Crystal; Space group; Functional; Remark; Formation energy from the elements [eV atom⁻¹]; observed
brucite magnesium hydroxide; P3̄m1, no. 164; RPBE; it relaxed far from the starting structure; -1.60; formation enthalpy -924.66 kJ/mol (brucite, 298.15 K)
VCl₃ (vanadium(III) chloride); R3̄, no. 148; revPBE; it relaxed far from the starting structure; -1.23; formation enthalpy -580.8 kJ/mol (298 K, standard value quoted from the CRC Handbook)